HSE06 run on Hg5I2 in C2/m finished: theoretical energy band gap = 0.93 eV
HSE06 run on magnesium metasilicate post-perovskite finished: theoretical energy band gap = 7.13 eV; vs measured: MgSiO3 (enstatite, Pbca): band gap = 8.8 eV (300 K, normal-incidence specular reflectance)
HSE06 run on Cu2BaSe3 in Cmcm finished: theoretical energy band gap = 0.45 eV
HSE06 run on DyBiBr6 in R3 (remark: 4f levels left out) finished: theoretical energy band gap = 4.50 eV
r2SCAN run on Ni2Mg3Ho4 in P2/m (remark: 4f levels left out) finished: theoretical energy band gap = 0.00 eV
r2SCANh run on Mg2Ge2As3P in C2 finished: theoretical energy band gap = 1.97 eV
HSE06 run on SnSi2O6 in C2/c finished: theoretical energy band gap = 5.26 eV
HSE06 run on Nb2BiO6F in Imma finished: theoretical energy band gap = 3.56 eV
r2SCAN+D4 run on SiSeS in Ima2 finished: theoretical energy band gap = 2.61 eV
HSE06 run on orthorhombic praseodymium scandate (remark: 4f levels left out) finished: theoretical energy band gap = 6.10 eV; vs measured: band gap = 4.74 eV
HSE06 run on Zr6CdN4 in Cmcm finished: theoretical energy band gap = 0.00 eV
r2SCAN run on NiMg6 in P-1 finished: theoretical energy band gap = 0.00 eV
G0W0 with spin-orbit coupling run on Au3K7O2 in I4/mmm finished: theoretical energy band gap = 1.81 eV
r2SCAN+U run on Li3Mn2(P2O7)2 in P1 finished: theoretical energy band gap = 0.85 eV
DD-RSH-CAM with spin-orbit coupling run on cadmium metagermanate ilmenite in R-3 finished: theoretical energy band gap = 4.52 eV
HSE06 run on CoSi35C36 in P3m1 finished: theoretical energy band gap = 0.00 eV
HSE06 run on Pb2OF2 in P4_2/nmc finished: theoretical energy band gap = 3.97 eV
HSE06 run on Zn2SrO3 in Immm finished: theoretical energy band gap = 3.02 eV
DD-r2SCANH with spin-orbit coupling run on ZnO (zinc oxide) in F-43m finished: theoretical energy band gap = 3.12 eV; vs measured: band gap = 3.27 eV (zinc blende)
r2SCAN run on Sn2La4Sb in I-42d finished: theoretical energy band gap = 0.00 eV
r2SCAN run on La8Ge5S in I-4 finished: theoretical energy band gap = 0.00 eV
GW (G0W0@r2SCAN) run on BaRbPS4 in Pnma, start: r²SCAN finished: theoretical energy band gap = 4.60 eV
r2SCAN run on NiSbTe in P2_13 finished: theoretical energy band gap = 0.00 eV
r2SCAN run on CaFe2O4-type Ho2BaO4 (remark: 4f levels left out) finished: theoretical energy band gap = 3.82 eV
HSE06 run on NpK2O4 in I4/mmm finished: theoretical energy band gap = 3.59 eV
GW (G0W0@r2SCAN) run on wurtzite-derived magnesium germanium nitride, start: r²SCAN finished: theoretical energy band gap = 4.67 eV; vs measured: MgGeN2 (Pna21): band gap = 4.28 eV (film, optical transmittance)
HSE06 run on K2O2 in Cmce finished: theoretical energy band gap = 4.14 eV
r2SCAN run on Al2Nb3HfC2 in P6_3/mmc finished: theoretical energy band gap = 0.00 eV
HSE06 run on Y3ZrP4O16 in P1 finished: theoretical energy band gap = 2.64 eV
HSE06 run on Ga27As26N in P1 finished: theoretical energy band gap = 1.07 eV
DD-r2SCANH with spin-orbit coupling run on GaCdCuS3 in C222_1 finished: theoretical energy band gap = 1.99 eV
r2SCAN+rVV10 run on cubic perovskite lanthanum titanium trioxide finished: theoretical energy band gap = 0.00 eV; vs measured: LaTiO3 (orthorhombic perovskite, Pnma): band gap = 0.2 eV (Mott gap)